Calculated properties

With LDA, we obtain for Pb_Ga in InGaAl₂O₆ [R3] (1 in 4) a net spin moment of the cell of 0.926 μB and a largest spin moment on one atom of 0.197 μB.
Calculations on a (1 1 1)-oriented surface of Co₃Au [Pm3̄m] (4.2 Å film) with PBEsol yield a mean distance to the nearest neighbour of 2.413 Å, a distance between the film's outermost nuclei of 2.349 Å and a shortest distance between two atoms of 2.355 Å.
Calculations on a (1 1 0)-oriented surface of thallium lead iodide (TlPbI₃) [Cmcm] (17.5 Å film) with HSE03 yield a calculated smallest direct gap of 2.895 eV. Experiment gives bulk TlPbI3 (Cmcm) a band gap of 2.23 eV (powder, 295 K, diffuse reflectance).
With PET-OMat-S (machine-learned potential), we obtain for MnFe₂Co [P4mm] (remark: without LO-TO splitting) a highest zone-center phonon frequency of 277 cm-1.